Calculated properties

Within PET-OMat-S (machine-learned potential), ordered HfIrCoIn₀.₅Al₀.₅ (P4̄m2) is found to have a lowest ω_opt(Γ) (< 0 if imaginary) of 92.33 cm^-1. Cu₂MgCa₂ (Immm) was studied in DFT-HSE06, where its lowest ω_opt(Γ) (< 0 if imaginary) equals 98.44 cm^-1. Within DFT-PBEsol, Li₄Sr₂Ba (Immm) is found to have a lowest ω_opt(Γ) (< 0 if imaginary) of 40.67 cm^-1. In2GaPAs2 (Pm) was studied in PET-OMAD-S (machine-learned potential), where its lowest ω_opt(Γ) (< 0 if imaginary) equals 39.17 cm^-1. LiNbIrAl (F-43m) was studied in PET-OMat-S+D3(BJ) (machine-learned potential), where its lowest ω_opt(Γ) (< 0 if imaginary) equals 210.2 cm^-1. Within PET-OMat-S (machine-learned potential), ordered CsMg₀.₅Cd₀.₅P (P4̄m2) is found to have a lowest ω_opt(Γ) (< 0 if imaginary) of 52.86 cm^-1. ordered MgSn₀.₅Si₀.₅N₂ (I4̄) ((001) plane strained biaxially by -4.5%) was studied in DFT-r2SCAN, where its lowest ω_opt(Γ) (< 0 if imaginary) equals 219.6 cm^-1, its average electronic part of the relative permittivity equals 4.784, its isotropically averaged refractive index n(λ → ∞) equals 2.187 and its optical birefringence (extraordinary minus ordinary) equals 0.092. AuBiS2 (R-3m) was studied in DFT-PBEsol, where its lowest ω_opt(Γ) (< 0 if imaginary) equals 53.76 cm^-1. MnCdSe₂ (R3m) was studied in DFT-r2SCAN (remark: not the ground state), where its lowest ω_opt(Γ) (< 0 if imaginary) equals 43.11 cm^-1. Al₂NiCo (I4/mmm) was studied in PET-OMat-S (machine-learned potential), where its lowest ω_opt(Γ) (< 0 if imaginary) equals 168.8 cm^-1. Within DFT-r2SCAN, vacancy-ordered double perovskite PtRb₂Cl₆ (+1% biaxial strain in (001), no Poisson relaxation) is found to have a lowest ω_opt(Γ) (< 0 if imaginary) of 45.88 cm^-1, an average electronic part of the relative permittivity of 3.049, an isotropically averaged refractive index n(λ → ∞) of 1.746 and an optical birefringence (extraordinary minus ordinary) of 0.001. In the lab, unstrained PtRb2Cl6 (Fm-3m) shows a refractive index of 1.817 (powder, at 589 nm, grain immersion in white light). Within r²SCAN+D3(BJ), PdLi₂Br₆ (R3̄) is found to have a lowest ω_opt(Γ) (< 0 if imaginary) of 58.68 cm^-1. Within SevenNet-0 (machine-learned potential), InLi₂KF₆ (R3̄) is found to have a lowest ω_opt(Γ) (< 0 if imaginary) of 86.14 cm^-1. Within PET-OMAD-S (machine-learned potential), WMoO6 (P4/mmm) is found to have a lowest ω_opt(Γ) (< 0 if imaginary) of -289.8 cm^-1. Within PET-OMat-S (machine-learned potential), VHf₃ (Cmcm) is found to have a lowest ω_opt(Γ) (< 0 if imaginary) of 45.91 cm^-1. MgHg4SSe4 (R3m) was studied in PET-OMat-S (machine-learned potential), where its lowest ω_opt(Γ) (< 0 if imaginary) equals 17.90 cm^-1. NbTiCr₂N₄ (Cm) was studied in PET-OMat-S (machine-learned potential), where its lowest ω_opt(Γ) (< 0 if imaginary) equals 92.72 cm^-1. C₂₀H₂₈I₂O₄ (P2₁/c) was studied in rVV10, where its lowest ω_opt(Γ) (< 0 if imaginary) equals 20.68 cm^-1. Within SevenNet-l3i5 (machine-learned potential), Ni3PdPt4Ga4 (Cm) is found to have a lowest ω_opt(Γ) (< 0 if imaginary) of 25.03 cm^-1. Within HSE06+D3, α-KrF₂ (under an applied pressure of 2 GPa) is found to have a lowest ω_opt(Γ) (< 0 if imaginary) of 155.9 cm^-1. Within MACE-MPA-0 (machine-learned potential), Nb₅Ti₂ (C2/m) is found to have a lowest ω_opt(Γ) (< 0 if imaginary) of 86.09 cm^-1. Within DFT-r2SCAN, In₂Au₆Sb (C2/m) (remark: doubtful: it relaxed to a cell whose proportions differ from the given one's by over 8%) is found to have a lowest ω_opt(Γ) (< 0 if imaginary) of -44.82 cm^-1. Cu₃V (P6₃/mmc) was studied in SevenNet-0 (machine-learned potential), where its lowest ω_opt(Γ) (< 0 if imaginary) equals 99.64 cm^-1. Within CHGNet 0.3.0+D3(BJ) (machine-learned potential), C₅H₁₀CdN₄O₄S₂ (P2₁2₁2₁) (under an applied pressure of 4 GPa) is found to have a lowest ω_opt(Γ) (< 0 if imaginary) of 22.52 cm^-1.